First-principles data

| formula | symmetry | theory | remark | result | experiment |
|---|---|---|---|---|---|
| zircon-type scandium orthoarsenate | - | HSE | - | calculated minimum direct band gap 6.09 eV; ρ 4.42 g cm⁻³; formation energy ΔEcp relative to the most competing phases -114 meV/atom | - |
| CeO₇Pa₂ | No. 166 | HSE | - | calculated minimum direct band gap 3.23 eV; ρ 8.92 g cm⁻³; formation energy ΔEcp relative to the most competing phases 0 meV/atom | - |
| CuSbS2 | Pnma | HSE | - | calculated minimum direct band gap 1.63 eV; calculated band gap including spin-orbit coupling 1.55 eV | smallest direct gap 1.6 eV (300 K, optical absorption), band gap 1.5 eV (approximate) |
| In4SnSe4 | Pa-3 | HSE06+D3 | - | calculated minimum direct band gap 1.86 eV; calculated band gap including spin-orbit coupling 1.72 eV; ρ 5.95 g cm⁻³; formation energy ΔEcp relative to the most competing phases -19 meV/atom | band gap 1.6 eV (powder, diffuse reflectance UV-visible spectroscopy) |
| copper tantalum telluride | No. 215 | HSE | - | calculated minimum direct band gap 1.29 eV; calculated band gap including spin-orbit coupling 0.53 eV | - |
| CuGaHg₂S₄ | No. 8 | HSE | - | calculated minimum direct band gap 0.69 eV; calculated band gap including spin-orbit coupling 0.68 eV; ρ 5.92 g cm⁻³; formation energy ΔEcp relative to the most competing phases 63 meV/atom | - |
| As₄MgSi₂Zn | No. 82 | HSE | - | calculated minimum direct band gap 1.81 eV | - |
| O₅Sn₂W | No. 14 | HSE | - | calculated minimum direct band gap 3.00 eV | - |
| AlSbTeZn | No. 156 | HSE | - | calculated minimum direct band gap 1.51 eV; calculated band gap including spin-orbit coupling 1.30 eV | - |
| V3O5 | P2/c | r2SCAN+U+rVV10 | - | calculated minimum direct band gap 0.60 eV | optical gap 0.62 eV (monoclinic, low-temperature, below the 430 K transition, optical data) |
| PbSeSnTe | No. 160 | HSE | - | calculated minimum direct band gap 0.43 eV | - |
| IGZO | No. 11 | HSE | - | calculated minimum direct band gap 3.22 eV; calculated band gap including spin-orbit coupling 2.83 eV | ZnInGaO4 (R-3m): band gap 3.5 eV (single crystal); ZnInGaO4 (phase not stated): band gap 3.4 eV |
| xenotime erbium(III) phosphate | - | HSE | 4f levels left out | calculated minimum direct band gap 8.09 eV; calculated band gap including spin-orbit coupling 8.08 eV | - |
| ClF₄NO | No. 108 | HSE | - | calculated minimum direct band gap 3.92 eV | - |
| MoSb2O6 | P-1 | HSE | - | calculated minimum direct band gap 2.40 eV; calculated band gap including spin-orbit coupling 2.40 eV | - |
| F₈In₂Zn₃ | No. 12 | HSE | - | calculated minimum direct band gap 3.99 eV | - |
| BaGeSi3O9 | P-6c2 | HSE | - | calculated minimum direct band gap 6.21 eV | - |
| NaO₂Tl | No. 166 | HSE | - | calculated minimum direct band gap 1.95 eV | - |
| lutetium orthoarsenate | No. 141 | HSE | - | calculated minimum direct band gap 5.98 eV; calculated band gap including spin-orbit coupling 5.98 eV | - |
| NiTa2O6 | P42/mnm | HSE | - | calculated minimum direct band gap 4.51 eV; calculated band gap including spin-orbit coupling 4.41 eV | - |
| BiAsO4 | P21/c | HSE | - | calculated minimum direct band gap 4.93 eV; calculated band gap including spin-orbit coupling 4.30 eV | - |
| NaErTi2O6 | Pmc21 | r²SCAN | 4f levels left out | calculated minimum direct band gap 3.41 eV | - |
| Ge₂MgO₇Sr₂ | No. 113 | HSE | - | calculated minimum direct band gap 5.60 eV; calculated band gap including spin-orbit coupling 5.50 eV; ρ 4.24 g cm⁻³; formation energy ΔEcp relative to the most competing phases -18 meV/atom | - |
| pyrochlore holmium digermanate | - | HSE | 4f levels left out | calculated minimum direct band gap 5.38 eV | - |
| BaN₂Si | No. 64 | HSE | - | calculated minimum direct band gap 4.30 eV; calculated band gap including spin-orbit coupling 4.15 eV; ρ 5.30 g cm⁻³; formation energy ΔEcp relative to the most competing phases -130 meV/atom | band gap 4.1 eV (powder, diffuse reflectance) |
| CsHgS₃Y | No. 63 | HSE06+D3 | - | calculated minimum direct band gap 3.12 eV; calculated band gap including spin-orbit coupling 3.10 eV; ρ 5.31 g cm⁻³; formation energy ΔEcp relative to the most competing phases 10 meV/atom | - |
| TiSn3O8 | Immm | HSE | - | calculated minimum direct band gap 3.75 eV; calculated band gap including spin-orbit coupling 3.75 eV | - |
| BeCd₄S₅ | No. 82 | HSE | - | calculated minimum direct band gap 2.60 eV | - |
| Ba₂O₈Ru₃ | No. 12 | HSE | - | calculated minimum direct band gap 1.95 eV | - |
| Ag₂GeS₂Se | No. 36 | r2SCAN+rVV10 | - | calculated minimum direct band gap 0.84 eV | - |
| PtS | P42/mmc | r2SCANh | - | calculated minimum direct band gap 1.57 eV; ρ 10.16 g cm⁻³; formation energy ΔEcp relative to the most competing phases -167 meV/atom | band gap 1.4 eV (powder, diffuse reflectance), density 10.04 g/cm³ (cooperite, tetragonal) |
| Be₃Te₄Zn | No. 215 | HSE | - | calculated minimum direct band gap 2.64 eV; calculated band gap including spin-orbit coupling 2.33 eV; ρ 5.22 g cm⁻³; formation energy ΔEcp relative to the most competing phases 23 meV/atom | - |